Crystal, Space group, Case, Method, Remark, Result, observed
KYIn2I6, R3, "neutral In vacancy (site 2 of 2), 30-atom cell", HSE06, -, computed largest spacing between adjacent energy levels near the Fermi level 2.244 eV; computed energy gap between occupied and unoccupied states 0.656 eV; net spin magnetisation per cell 1 μ_B; maximum local spin moment 0.360 μ_B, -
PtSSe, R-3m, "substitutional Rh on the Pt site, 1 in 8", HSE06+D3(BJ), -, computed largest spacing between adjacent energy levels near the Fermi level 0.354 eV; computed energy gap between occupied and unoccupied states 0.000 eV, -
wurtzite GaAs, P6_3mc, -, HSE06, -, computed largest spacing between adjacent energy levels near the Fermi level 1.368 eV; computed energy gap between occupied and unoccupied states 1.368 eV, GaAs (phase not stated): band gap = 1.43 eV (near room temperature)
Cd2MgSSe2, Cmc2_1, -, HSE06, -, computed largest spacing between adjacent energy levels near the Fermi level 2.407 eV; computed energy gap between occupied and unoccupied states 2.407 eV, -
PbCd2Hg2Se5, P1, "neutral Hg-on-Se antisite (next to 3 Cd and 1 Hg), 30-atom cell", HSE12s, -, computed largest spacing between adjacent energy levels near the Fermi level 1.335 eV; computed energy gap between occupied and unoccupied states 1.335 eV, -
Co2VNbGe2, Pm, -, optB86b-vdW, -, computed largest spacing between adjacent energy levels near the Fermi level 0.720 eV; computed energy gap between occupied and unoccupied states 0.720 eV, -
Ga3InPAs3, Pmm2, "neutral antisite As on the In sublattice, 32-atom cell", r2SCAN, -, computed largest spacing between adjacent energy levels near the Fermi level 0.359 eV; computed energy gap between occupied and unoccupied states 0.359 eV, -
Sn2Mg2P3As, C2, "substitutional Ge on the P site (site 1 of 2), 1 in 12", HISS, doubtful, computed largest spacing between adjacent energy levels near the Fermi level 0.819 eV, -
ZnTe, P6_422, "substitutional Hg on the Zn site, 16.7% Hg", r2SCAN, -, computed largest spacing between adjacent energy levels near the Fermi level 0.965 eV; computed energy gap between occupied and unoccupied states 0.965 eV, undoped ZnTe (F-43m): band gap = 2.26 eV (bulk)
rhombohedral Al4C3, -, "substitutional Sb on the C site (5-fold site), 1 in 27", LDA, -, computed largest spacing between adjacent energy levels near the Fermi level 0.749 eV; computed energy gap between occupied and unoccupied states 0.000 eV, undoped Al4C3 (R-3m): band gap = 3.0 eV (approximate value)
delafossite GaAgO2, R-3m, "substitutional Sc on the Ga site, 1 in 7", r2SCAN, -, computed largest spacing between adjacent energy levels near the Fermi level 1.324 eV; computed energy gap between occupied and unoccupied states 1.324 eV, undoped GaAgO2 (R-3m): optical gap = 2.38 eV (optical onset)
Mo3WS4Se4, Imm2, "substitutional As on the S site (next to 2 Mo and 1 W), 25% As", LDA, -, computed largest spacing between adjacent energy levels near the Fermi level 0.556 eV; computed energy gap between occupied and unoccupied states 0.000 eV, -
ZnCaAsCl, -, 2D form, HSEsol, -, computed largest spacing between adjacent energy levels near the Fermi level 1.718 eV; computed energy gap between occupied and unoccupied states 1.718 eV, -
Lu4Sr3O9, R3, "substitutional Zr on the Lu site (site 3 of 4), 1 in 8", DD-RSH-CAM, -, computed largest spacing between adjacent energy levels near the Fermi level 4.207 eV; computed energy gap between occupied and unoccupied states 1.845 eV; net spin magnetisation per cell 1 μ_B; maximum local spin moment 0.059 μ_B, -
α-V2O5, -, "substitutional Li on the vanadium site, 1 in 8", r2SCAN+D3(BJ)-ATM, -, computed largest spacing between adjacent energy levels near the Fermi level 1.915 eV; computed energy gap between occupied and unoccupied states 1.915 eV, "undoped V2O5 (orthorhombic layered (Pmmn)): optical gap = 2.3 eV (single crystal, 300 K, transmission EELS)"
CoNbTe2, P3m1, -, GW (G0W0@HSE06), -, computed largest spacing between adjacent energy levels near the Fermi level 1.152 eV; computed energy gap between occupied and unoccupied states 1.152 eV, -
Cs2ZnPo2, C2/c, "K substituting for Cs, 1 in 12", HSE06, -, computed largest spacing between adjacent energy levels near the Fermi level 2.024 eV; computed energy gap between occupied and unoccupied states 2.024 eV, -
Ti2Mg2SrO7, Imm2, "neutral antisite Mg on the Ti sublattice, 24-atom cell", r2SCAN+D3(BJ), "doubtful: the moment doesn't fit the electron count, so bands are partly filled on this k-mesh", computed largest spacing between adjacent energy levels near the Fermi level 1.944 eV; computed energy gap between occupied and unoccupied states 0.000 eV, -
In4NP3, Pmm2, "neutral antisite P on the N sublattice, 32-atom cell", LC-ωPBE+SOC, -, computed largest spacing between adjacent energy levels near the Fermi level 5.172 eV; computed energy gap between occupied and unoccupied states 5.172 eV, -
Al3BP3Sb, Amm2, "substitutional Se on the Sb site, 1 in 4", mBJ, -, computed largest spacing between adjacent energy levels near the Fermi level 1.202 eV; computed energy gap between occupied and unoccupied states 0.000 eV, -
Al3Ga2P4Sb, Imm2, -, PBEsol, -, computed largest spacing between adjacent energy levels near the Fermi level 0.657 eV; computed energy gap between occupied and unoccupied states 0.657 eV, -
HfV2MoO6, R3, -, vdW-DF-C09, doubtful, computed largest spacing between adjacent energy levels near the Fermi level 0.299 eV; computed energy gap between occupied and unoccupied states 0.000 eV, -
In2YRbCl6, R3, "substitutional S on the Cl site (site 2 of 2), 1 in 24", HSE06, -, computed largest spacing between adjacent energy levels near the Fermi level 1.964 eV; computed energy gap between occupied and unoccupied states 1.004 eV; net spin magnetisation per cell 1 μ_B; maximum local spin moment 0.369 μ_B, -
ThNa2K2O4, C2/m, "substitutional Rb on the K site, 1 in 6", DD-RSH-CAM, -, computed largest spacing between adjacent energy levels near the Fermi level 5.290 eV; computed energy gap between occupied and unoccupied states 5.290 eV, -
ZrAl2PbO6, R3, "neutral antisite Zr on the Pb sublattice, 70-atom cell", r2SCAN+rVV10, -, computed largest spacing between adjacent energy levels near the Fermi level 3.088 eV; computed energy gap between occupied and unoccupied states 0.069 eV, -
Pd3CaS4, Pm-3n, "substitutional Se on the S site, 1 in 16", CAM-B3LYP, doubtful, computed largest spacing between adjacent energy levels near the Fermi level 1.923 eV; computed energy gap between occupied and unoccupied states 1.923 eV, -
Bi2Na2KRb3, P3m1, "substitutional Sn on the Bi site (site 1 of 2), 1 in 8", HSE06, -, computed largest spacing between adjacent energy levels near the Fermi level 0.349 eV; computed energy gap between occupied and unoccupied states 0.349 eV; net spin magnetisation per cell 3 μ_B; maximum local spin moment 0.503 μ_B, -
MoMgN2, P6_3/mmc, "substitutional Be on the Mg site, 1 in 8", DD-RSH-CAM, -, computed largest spacing between adjacent energy levels near the Fermi level 1.189 eV; computed energy gap between occupied and unoccupied states 1.189 eV, -
TlCuPSe3, P21/c, -, PBEsol, -, computed largest spacing between adjacent energy levels near the Fermi level 1.433 eV; computed energy gap between occupied and unoccupied states 1.433 eV, -
NiAs-type BaO, P6_3/mmc, -, AM05, -, computed largest spacing between adjacent energy levels near the Fermi level 2.423 eV; computed energy gap between occupied and unoccupied states 2.423 eV, "BaO (NaCl structure, Fm-3m): band gap = 3.98 eV (2 K, direct, at X)"
Zr3Sr2O8, C2/m, "substitutional Sc on the Zr site (site 2 of 2), 1 in 6", HSE06, -, computed largest spacing between adjacent energy levels near the Fermi level 4.786 eV; net spin magnetisation per cell 1 μ_B; maximum local spin moment 0.212 μ_B, -
orthorhombic CuGeO3, Pmma, -, r2SCAN+rVV10, not the ground state, computed largest spacing between adjacent energy levels near the Fermi level 1.002 eV; computed energy gap between occupied and unoccupied states 1.002 eV, "band gap = 3.5 eV (orthorhombic chain germanate, optical absorption)"